Computed values

- TaNiGe [P63mc, #186]: DFT-r2SCAN resistivity from phonons at 300 K (in the basal plane) 134.2 μΩ cm, resistivity from phonons at 300 K (along c) 14.43 μΩ cm, electron-phonon coupling constant λ 0.273, electrons' mean free path at 300 K 6.574 nm
- V2CGe [P63/mmc]: DFT-PBEsol resistivity from phonons at 300 K (in the basal plane) 20.42 μΩ cm, resistivity from phonons at 300 K (along c) 29.23 μΩ cm, electron-phonon coupling constant λ 0.440, electrons' mean free path at 300 K 4.928 nm; vs measured: resistivity 21 μΩ cm (295 K), resistivity 36 μΩ cm (300 K)
- AgAuIn4 [P4/mmm, #123]: DFT-r2SCAN resistivity from phonons at 300 K (in the basal plane) 8.684 μΩ cm, resistivity from phonons at 300 K (along c) 8.981 μΩ cm, electron-phonon coupling constant λ 0.444, electrons' mean free path at 300 K 13.59 nm
- Ti6AgAl [P-6m2]: DFT-r2SCAN (remark: doubtful) resistivity from phonons at 300 K (in the basal plane) 172.2 μΩ cm, resistivity from phonons at 300 K (along c) 197.5 μΩ cm, electron-phonon coupling constant λ 0.890, electrons' mean free path at 300 K 0.970 nm
- Ba3Si5 [P-62m, #189]: DFT-r2SCAN resistivity from phonons at 300 K (in the basal plane) 108.0 μΩ cm, resistivity from phonons at 300 K (along c) 157.0 μΩ cm, electrons' mean free path at 300 K 4.004 nm
- TaZrC [P31m, #157], at the lattice parameters of TaNbC: DFT-r2SCAN resistivity from phonons at 300 K (in the basal plane) 78.14 μΩ cm, resistivity from phonons at 300 K (along c) 71.38 μΩ cm, electron-phonon coupling constant λ 0.504, electrons' mean free path at 300 K 3.140 nm
- NbW3Ti2C3 [P3m1, #156]: DFT-r2SCAN resistivity from phonons at 300 K (in the basal plane) 32.08 μΩ cm, resistivity from phonons at 300 K (along c) 29.31 μΩ cm, electron-phonon coupling constant λ 0.427, electrons' mean free path at 300 K 6.480 nm
- TiZrV2N4 [P3m1, #156], at the lattice parameters of TiNbV2N4: DFT-PBEsol resistivity from phonons at 300 K (in the basal plane) 63.26 μΩ cm, resistivity from phonons at 300 K (along c) 29.85 μΩ cm, electron-phonon coupling constant λ 0.807, electrons' mean free path at 300 K 2.807 nm
- Ti2C (dititanium carbide) [P42/mnm, #136]: DFT-PBEsol resistivity from phonons at 300 K (in the basal plane) 28.55 μΩ cm, resistivity from phonons at 300 K (along c) 20.51 μΩ cm, electron-phonon coupling constant λ 0.350, electrons' mean free path at 300 K 4.888 nm
- CaZn2GaSi [I-4m2], on the lattice of CaZn2AlSi: DFT-r2SCAN resistivity from phonons at 300 K (in the basal plane) 8.989 μΩ cm, resistivity from phonons at 300 K (along c) 92.30 μΩ cm, electron-phonon coupling constant λ 0.323, electrons' mean free path at 300 K 14.70 nm
- Sc2WMo [P4mm]: DFT-r2SCAN resistivity from phonons at 300 K (in the basal plane) 15.16 μΩ cm, resistivity from phonons at 300 K (along c) 42.40 μΩ cm, electron-phonon coupling constant λ 0.237, electrons' mean free path at 300 K 8.161 nm
- V2Ta3 [R-3m, #166], at the lattice parameters of V2Mo3: DFT-PBEsol resistivity from phonons at 300 K (in the basal plane) 21.91 μΩ cm, resistivity from phonons at 300 K (along c) 18.57 μΩ cm, electron-phonon coupling constant λ 0.837, electrons' mean free path at 300 K 3.085 nm